{"formula": "Al3P2As", "sg": "P3m1, trigonal", "case": "uniaxially strained by +1.5% along [1-100]", "xc": "PBE", "energy relative to the unstrained cell [meV/atom]": 1.779, "uniaxial stress, positive in tension [GPa]": 1.759}
{"formula": "In2AlP2Sb", "sg": "Imm2, orthorhombic", "xc": "PET-MAD-S 1.6 (machine-learned potential)", "energy of formation [eV per atom]": -0.34}
{"formula": "Ta3Ni3GeSi2", "sg": "P-62m, hexagonal", "case": "pressurized to 12 GPa", "xc": "PBEsol", "volume [Å³ per atom]": 12.9}
{"formula": "LaLiTi2O6", "sg": "P4/mmm, tetragonal", "xc": "r2SCAN+D3(BJ)", "volume [Å³ per atom]": 11.5}
{"formula": "Ni2CuAl3", "sg": "Pm", "xc": "PBEsol", "lattice constant a [Å]": 4.414, "lattice constant b [Å]": 2.788, "lattice constant c [Å]": 6.152, "density [g/cm³]": 5.749, "mean distance to the nearest neighbour [Å]": 2.453, "β of the conventional cell [°]": 92.51}
{"formula": "GeSi2C3", "sg": "Imm2, orthorhombic", "xc": "PBE", "theoretical band gap [eV]": 0.00}
{"formula": "Ni2CoIn3", "sg": "Cmmm", "xc": "LDA", "remark": "doubtful: the average over energy may be far from the value at the Fermi level itself, and can even change the other way", "density of states within about 0.2 eV of the Fermi level [states/eV per atom]": 0.582}
{"formula": "galena (lead(II) sulfide)", "sg": "Fm-3m, cubic", "xc": "LDA (VWN)", "theoretical band gap [eV]": 0.36, "measured": "band gap = 0.41 eV (powder, diffuse reflectance)"}
{"formula": "BaSe3 (barium triselenide)", "sg": "P-421m, tetragonal", "case": "uniaxially strained by +3% along [100]", "xc": "PBEsol", "remark": "without LO-TO splitting", "top optical phonon [cm⁻¹]": 242}
{"formula": "rock-salt hafnium nitride", "sg": "Fm-3m, cubic", "xc": "HSE06", "theoretical band gap [eV]": 0.00, "measured": "band gap = 0 eV (a metal, no gap)"}
{"formula": "cubic STO", "sg": "Pm-3m, cubic", "case": "uniaxial ε_[111] = +3%, ε_⊥ = 0", "xc": "SevenNet-l3i5 (machine-learned potential)", "energy relative to the unstrained cell [meV/atom]": 9.787, "uniaxial stress, positive in tension [GPa]": 8.346}
{"formula": "Ni2AuAg", "sg": "Pmm2, orthorhombic", "xc": "WC", "theoretical band gap [eV]": 0.00}
{"formula": "NaCu2", "sg": "Fd-3m, cubic", "xc": "r2SCAN", "density of states within about 0.2 eV of the Fermi level [states/eV per atom]": 0.269, "shear modulus (Hill average) [GPa]": 36.58, "Young's modulus (Hill average) [GPa]": 93.46, "elastic constant C11 [GPa]": 112.3, "elastic constant C12 [GPa]": 48.78, "elastic constant C44 [GPa]": 40.19}
{"formula": "ZrNiSi2", "sg": "Pmn21, orthorhombic", "xc": "PBE", "lattice constant a [Å]": 3.877, "lattice constant b [Å]": 5.720, "lattice constant c [Å]": 5.228, "density [g/cm³]": 5.904, "mean distance to the nearest neighbour [Å]": 2.466, "shortest distance from Ni to its first shell of neighbours [Å]": 2.365}
{"formula": "Ge2SnTiO6", "sg": "P4/mmm, tetragonal", "xc": "MACE-MPA-0 (machine-learned potential)", "remark": "without LO-TO splitting", "top optical phonon [cm⁻¹]": 809}
{"formula": "ordered Hf0.25Zr0.75O2", "sg": "C2/m, monoclinic", "case": "pressurized to 4 GPa", "xc": "PET-MAD-S 1.6 (machine-learned potential)", "volume [Å³ per atom]": 10.7}
{"formula": "L11 PtCu", "case": "pressurized to 6 GPa", "xc": "MEAM (force field)", "volume [Å³ per atom]": 13.4}
{"formula": "CdI2-type nickel dioxide", "case": "(0001) in-plane biaxial strain of -0.5%", "xc": "PBE+D3(BJ)", "strain normal to the (0001) plane [%]": 0.433}
{"formula": "Ta3NiSi4", "sg": "Pm, monoclinic", "xc": "PET-OMat-S (machine-learned potential)", "bulk modulus [GPa]": 176}
{"formula": "WC-type niobium nitride", "xc": "revPBE", "remark": "doubtful: it includes the strain energy of another functional's geometry", "energy relative to the rocksalt structure [meV/atom]": -178.1}
{"formula": "CoCuAl2", "sg": "P4/mmm", "case": "at 4 GPa", "xc": "WC", "density of states within about 0.2 eV of the Fermi level [states/eV per atom]": 0.411, "mean Fermi velocity [10⁵ m/s]": 5.348, "spin polarisation near the Fermi level [%]": 1.30, "largest spin moment on one atom [μB]": 0.428}
{"formula": "ReO3-type tungsten(VI) oxide", "xc": "PBE", "shear modulus (Hill average) [GPa]": 125.9, "Young's modulus (Hill average) [GPa]": 319.8, "energy relative to the P4/nmm structure [meV/atom]": 23.42, "Poisson's ratio (Hill average)": 0.270, "longitudinal speed of sound in a polycrystal [km/s]": 7.654}
{"formula": "Li2TiWO6", "sg": "R3, rhombohedral", "case": "fixed Li2HfWO6 cell", "xc": "PBE", "theoretical smallest direct gap [eV]": 3.073}
{"formula": "PbSe", "case": "sheet, +1.2% biaxial strain in its plane", "xc": "MACE-MPA-0 (machine-learned potential)", "energy relative to the unstrained cell [meV/atom]": 2.938, "mean in-plane stress, positive in tension [N/m]": 0.779}
{"formula": "NbMoCSi", "sg": "P3m1, trigonal", "xc": "PBEsol", "volume [Å³ per atom]": 13.0}
{"formula": "PbSnSe2", "sg": "R-3m, rhombohedral", "xc": "PBEsol", "remark": "without LO-TO splitting", "top optical phonon [cm⁻¹]": 142}
{"formula": "LiAg3O2", "sg": "Ibam, orthorhombic", "case": "(001) in-plane biaxial strain of +2.25%", "xc": "PBEsol", "volume [Å³ per atom]": 14.0, "measured": "unstrained LiAg3O2 (Ibam): volume = 14.10 Å³/atom (diffraction)"}
{"formula": "TaNbV3Mn", "sg": "R3m", "case": "-2% biaxial strain in the (0001) plane", "xc": "PET-MAD-S 1.6 (machine-learned potential)", "energy relative to the unstrained cell [meV/atom]": 10.15, "mean in-plane stress, positive in tension [GPa]": -5.533}
{"formula": "ordered Ga0.5Al0.5Bi", "sg": "P3m1, trigonal", "case": "uniaxially strained by -0.8% along [0001]", "xc": "PBEsol", "volume [Å³ per atom]": 31.7}
{"formula": "MgSnN2 (magnesium tin nitride)", "sg": "P-4m2, tetragonal", "xc": "r2SCAN+D3(BJ)", "remark": "doubtful: it includes the strain energy of another functional's geometry", "energy of formation [eV per atom]": -0.52}
{"formula": "cubic BiGaO3", "xc": "PBE", "bulk modulus [GPa]": 172}
{"formula": "CdMnCl4", "case": "freestanding sheet", "xc": "PBE", "largest spin moment on one atom [μB]": 4.459}